Simulation summary

We ran r²SCAN+U on SrMn5O6 [P31m] and found that its computed minimum direct band gap is 1.38 eV. We ran DFT-HSE06 on LiTl2ScCl6 [Fm-3m] and found that its computed minimum direct band gap is 5.28 eV. We ran DFT-r2SCAN on RbUN2 [Imma] and found that its computed minimum direct band gap is 0.75 eV. When LiCoF4 [P21/c] is calculated with DFT-r2SCAN, the computed minimum direct band gap is 1.37 eV. When Rb2LiGaBr6 [Fm-3m] is calculated with DFT-HSE06, the computed minimum direct band gap is 2.42 eV. When LiTaO2F2 [Cmmm] is calculated with DFT-HSE06, the computed minimum direct band gap is 5.56 eV. When sodium monophosphide (NaP) [P21/c] is calculated with DFT-HSE06, the computed minimum direct band gap is 1.57 eV. In experiments on MoO3 (orthorhombic alpha-MoO3, Pnma), the smallest direct gap is 3.2 eV (nanostructure, diffuse reflectance spectroscopy). We ran DFT-HSE06 on alpha-molybdic anhydride and found that its computed minimum direct band gap is 4.26 eV.